DFT results

1. CaF2-type NiSi2, neutral Ni-on-Si antisite defect, Ni-rich case, periodic cell with 24 atoms: PBE E_f -0.80 eV
2. orthorhombic Ga2InP2As in Imm2, orthorhombic: PET-OMat-S (machine-learned potential) enthalpy of formation -0.32 eV/atom
3. (100) monoclinic Al5GaAs6 surface in C2/m, monoclinic, 6.7 Å thin film: r²SCAN (remark: doubtful) density of states within about 0.2 eV of the Fermi energy 0.169 states/eV per atom
4. tetragonal MoCrRe2O12 in I4/mmm, tetragonal: PBE+U density of states within about 0.4 eV of the Fermi energy 0.242 states/eV per atom
5. trigonal Hg5CdS5Se in P3m1, trigonal: MACE-MPA-0 (machine-learned potential) enthalpy of formation -0.23 eV/atom
6. trigonal PtCrSe4 in P-3m1, trigonal, Br substituting for Se (next to 3 Cr), on 1 of 16 sublattice sites: rev-vdW-DF2 density of states within about 0.4 eV of the Fermi energy 0.319 states/eV per atom, spin polarization P close to the Fermi level 52.90 %, total spin magnetic moment of the cell 10.21 μB, highest spin moment of any atom 2.809 μB
7. orthorhombic ordered Zr0.5Ti0.5Si in Pmn2_1, orthorhombic: PBE density of states within about 0.2 eV of the Fermi energy 0.295 states/eV per atom
8. monoclinic Fe2TeSO8F2 in C2, monoclinic: r²SCAN (remark: not the ground state) highest spin moment of any atom 3.974 μB, mixing enthalpy with respect to C2/c FeTeO4F and C2/c FeSO4F 12.88 meV/atom
9. CdHg5Zn2S4Se4 in Amm2: PET-OMAD-S (machine-learned potential) atomic volume 25.2 Å^3/atom
10. YbMg2Sb2 in P-3m1, (0001) surface, 14.8 Å film: HSE03 (remark: 4f levels left out) computed energy band gap 1.53 eV
11. HfZrTi2O8 in P1: PET-OMat-S (machine-learned potential) atomic volume 11.1 Å^3/atom
12. (11-20) hcp Rh surface, 6.8 Å thin film: LDA (remark: doubtful: it includes the strain energy of another functional's geometry) specific surface energy 3.01 J/m2
13. rhombohedral Bi2MnTe4 in R-3m, rhombohedral, Pb substituting for Mn, on 1 of 4 sublattice sites: MACE-MPA-0 (machine-learned potential) (remark: doubtful: it includes the strain energy of another functional's geometry) substitution energy -0.45 eV
14. α-GeSe, atomically thin sheet, thickness of 2 layers: LDA computed smallest direct gap 0.933 eV [experiment: GeSe (Pnma): smallest direct gap = 1.52 eV (nanostructure, 4 layers, diffuse reflectance)]
15. trigonal ordered GaSe0.75S0.25 in P3m1, trigonal, Ge substituting for Ga (site 3 of 4), -2.4% biaxial strain in the (0001) plane, 1/16 doping: PBE+D3(BJ) a-axis length 3.639 angstrom, lattice parameter c 16.05 angstrom, mean distance between the dopant and its 4 nearest neighbours 2.518 angstrom, relative change in volume per atom 0.133 %
16. (11-20) trigonal AlGaNP surface in P3m1, trigonal, 5.3 Å thin film: PBEsol+D3 computed smallest direct gap 1.254 eV
17. SrIrP in P213: PBEsol a-axis length 6.309 angstrom [experiment: a = 6.325 Å (powder diffraction)]
18. Ta2NbC3 in I4/mmm, (001) surface, 13.5 Å film: PBE density of states within about 0.2 eV of the Fermi energy 0.307 states/eV per atom
19. lautite (CuAsS), Co substituting for Cu, on 1 of 8 sublattice sites: PBE a-axis length 11.44 angstrom, lattice parameter b 3.804 angstrom, lattice parameter c 5.442 angstrom, mean distance between the dopant and its 4 nearest neighbours 2.247 angstrom, relative change in volume per atom -0.885 %
20. Ca4PBiO in I4mm, neutral O vacancy, 35-atom cell, from the pure elements: vdW-DF-cx (remark: doubtful: it includes the strain energy of another functional's geometry) E_f 6.87 eV
21. (001) orthorhombic CuSr2O3 surface in Immm, orthorhombic, 18.8 Å thin film: SevenNet-l3i5 (machine-learned potential) specific surface energy 0.59 J/m2
22. (100) tetragonal ZrO2 surface, 5.4 Å thin film: LDA IP 5.32 eV
23. ZnGeCS in I212121, Se substituting for S, 1 in 8: PBEsol a-axis length 4.877 angstrom, lattice parameter b 4.998 angstrom, lattice parameter c 10.21 angstrom, mean distance between the dopant and its 4 nearest neighbours 2.441 angstrom, relative change in volume per atom 0.976 %
24. CoNi3Si8 in Pmmm, neutral Ni-on-Si antisite (next to 4 Ni), 24-atom cell: PBE density of states within about 0.4 eV of the Fermi energy 0.296 states/eV per atom
25. RbKCl2 in P4/mmm, (110) surface, 19.7 Å film: PBE computed smallest direct gap 4.766 eV
26. orthorhombic ordered Be3Zn0.5Cd0.5O4 in Imm2, orthorhombic: PBEsol Cd–neighbour distance averaged over the 4 closest atoms 2.070 angstrom
27. Ni3Cd2Sn2 in C2/m: PBE enthalpy of formation -0.07 eV/atom
28. monoclinic Al3Hf in C2/m, monoclinic, Mo substituting for Hf, on 1 of 8 sublattice sites: revPBE density of states within about 0.4 eV of the Fermi energy 0.328 states/eV per atom
29. (111) fcc Ag surface, 7.0 Å thin film: PBE electron work function 4.46 eV [experiment: work function = 4.48 eV (fcc, (111) face, secondary electron cutoff)]
30. CaAlAs in P3m1: PBEsol (remark: without LO-TO splitting) top zone-centre optical mode 297 cm⁻¹
31. 2H-WTe2, atomically thin sheet, thickness of 2 layers: HSEsol computed energy band gap 1.45 eV [experiment: WTe2 (1T', 6-layer polytype): band gap = 0.06 eV (quantum spin Hall monolayer on bilayer graphene/6H-SiC, ARPES)]
32. (100) o-HfO2 surface in Pca2_1, orthorhombic, 10.4 Å thin film: LDA (remark: doubtful: the cells may differ in a second way, such as a distortion that only some of them made, so their differences needn't come from the stated change) computed energy band gap 3.95 eV [experiment: bulk HfO2 (phase not stated): band gap = 5.8 eV]